Simulation summary

Ba$_3$In$_4$Sr$_2$ [P$\bar{3}$m1]
functional: HSE06
calculated E$_g$: 0.00 eV

HfTi4NbN6 [Pm], neutral N vacancy (next to 1 Hf and 5 Ti), 24-atom cell
functional: r²SCAN
electronic DOS in a window of about ±0.4 eV centered on the Fermi energy: 0.393 states/eV per atom

Nb2Mo2O9N [P1], middle pair
functional: HSE06
remark: doubtful: it includes the strain energy of another functional's geometry
pair interaction energy E$_{int}$ (negative values indicate attraction): -0.798 eV

AlCaPt [Pbcm], (010) surface plane, 15.1 Å slab
functional: rev-vdW-DF2
work function: 3.56 eV

CeRuSiH [P4/nmm], (100) surface, 8.3 Å film
functional: GGA-PBEsol
calculated E$_g$: 0.00 eV
experimental value: bulk CeRuSiH (P4/nmm): band gap 0 eV (a metal, no gap)

Au$_5$Ba$_2$Ga, (100)-oriented film, around 10 Å in thickness, indices relative to the ordered structure's axes, outermost Au exchanged for Ag
functional: GGA-PBEsol
work function: 3.60 eV

HfS$_6$Sn$_2$Zr [Pmc2$_1$]
functional: GGA-PBEsol
orientationally averaged effective hole mass (harmonic average): 0.601 mₑ
formation energy referenced to the Pnma phases of SnZrS$_3$ and SnHfS$_3$: 0.129 meV atom⁻¹

Ru2CoNi3Al6 [P3m1], neutral Al-on-Ni antisite (site 1 of 3), 36-atom cell, from the pure elements
functional: r2SCAN+rVV10
ΔE$_f$: 1.15 eV